First-principles data

BiAsSe$_{2}$Te, sheet by revPBE => theoretical smallest direct gap 0.984 eV
ScMoGa$_{2}$ (Pmm2, No. 25), +1% (001) biaxial strain by SCAN => theoretical band-gap energy 0.00 eV
Ga2B3N4As (R3m), +2.4% biaxial strain in the (0001) plane by PBE+D3(BJ) => DOS near E$_{F}$ (about ±0.2 eV) 0.127 states/eV per atom, ΔE vs. the undeformed cell 16.22 meV atom⁻¹, mean biaxial stress (tension positive) 10.77 GPa
Hf$_{2}$ZrNb$_{3}$N$_{6}$ (P3m1, No. 156), +2% (0001) biaxial strain by WC => DOS near E$_{F}$ (about ±0.4 eV) 0.389 states/eV per atom
K$_{3}$Au$_{3}$Bi$_{2}$ (P$\bar{6}$m2, No. 187) by PBEsol => DOS near E$_{F}$ (about ±0.2 eV) 0.317 states/eV per atom
CrSi$_{4}$NbN$_{6}$ (P$\bar{3}$m1, No. 164) by HSEsol => maximum local spin moment 4.254 μB
La$_{2}$Ag$_{4}$ZnGa (R$\bar{3}$m, No. 166) by PET-MAD-S 1.6 (machine-learned potential) => elastic constant C$_{11}$ 50.23 GPa, elastic constant C$_{12}$ 76.05 GPa, elastic constant C$_{13}$ 59.65 GPa, elastic constant C$_{33}$ 102.5 GPa, elastic constant C$_{44}$ -3.84 GPa
ordered SrZr$_{0.5}$Ti$_{0.5}$O$_{3}$ (Fm$\bar{3}$m, No. 225) by PBEsol => theoretical band-gap energy 2.45 eV
Cu3Au-type Pt$_{3}$In by PBE => cell volume per atom 16.6 Å³/atom; vs measured: volume = 15.86 Å³/atom (diffraction)
TiTa2AlCo8 (P3m1) by PBEsol => a-axis length 4.669 angstrom, unit-cell edge length c 7.601 angstrom, mass per unit volume 10.51 g cm⁻³, nearest-neighbor distance averaged over all atoms 2.435 angstrom
CdZn$_{5}$S$_{3}$Se$_{3}$ (Cm, No. 8), -1.5% (001) biaxial strain by PBEsol => a-axis length 14.40 angstrom, unit-cell parameter b 3.871 angstrom, unit-cell edge length c 9.542 angstrom, mass per unit volume 5.002 g cm⁻³, nearest-neighbor distance averaged over all atoms 2.357 angstrom, minimum distance from Zn to its nearest neighbors 2.300 angstrom
CaGaAlTe$_{4}$ (I222, No. 23) by LDA => cell volume per atom 29.5 Å³/atom